## trigonal cadmium mercury zinc selenide Cd$_3$Hg$_2$ZnSe$_6$ (P3m1)
DFT-HSE06 results
volume: 28.2 Å³/atom

## triclinic C$_{20}$H$_{10}$N$_2$ (P$\bar{1}$), external pressure of 4.5 GPa
r2SCAN+D4 results
volume: 8.3 Å³/atom
measured: C20H10N2 (P-1) at ambient pressure: volume = 10.24 Å³/atom (100 K, diffraction)

## FeZn5Cd (Ama2)
SevenNet-l3i5 (machine-learned potential) results
volume: 15.6 Å³/atom

## Sc3GeN2 (P63/mmc)
PET-MAD-S 1.6 (machine-learned potential) results
volume: 13.9 Å³/atom

## RbKGeF6 (P312)
PBE0 results
volume: 19.7 Å³/atom

## rhombohedral FeAu intermetallic (R$\bar{3}$m), AFM, alternating (0001) planes
DFT-r2SCAN results
volume: 15.3 Å³/atom

## IrAg7 (Fm-3m), at 3 GPa
DFT-r2SCAN results
volume: 16.4 Å³/atom

## rosiaite-type PbSb$_2$O$_6$, external pressure of 7.5 GPa
DFT-r2SCAN results
volume: 13.7 Å³/atom
measured: PbSb2O6 (P-31m) at ambient pressure: volume = 14.54 Å³/atom (diffraction)

## Ba3In2Se6 (I4/mmm)
DFT-PBEsol results
volume: 31.3 Å³/atom

## cubic CS$_2$ (Pa$\bar{3}$), +1.6% isotropic strain within the (001) plane
r2SCAN+D3(BJ) results
volume: 26.7 Å³/atom

## cubic scandium rhodium cobalt germanide ScRhCoGe (F$\bar{4}$3m), external pressure of 15 GPa
DFT-PBEsol results
volume: 12.8 Å³/atom

## Ca3CoO (Pm-3m)
r2SCAN-L results
volume: 21.4 Å³/atom